Computed values

WLu₂O₆ (P2/c) was studied in r2SCAN's bands fitted to HSE06's (with spin-orbit coupling), where its E_g of the adopted band structure in HSE06 with spin-orbit interaction equals 4.67 eV. In experiments on GaTe (P63/mmc), the smallest direct gap is 1.45 eV (film, optical transmission). Within HSE06+D3, hexagonal gallium monotelluride (P6₃/mmc) is found to have a theoretical bandgap energy of 0.6 eV.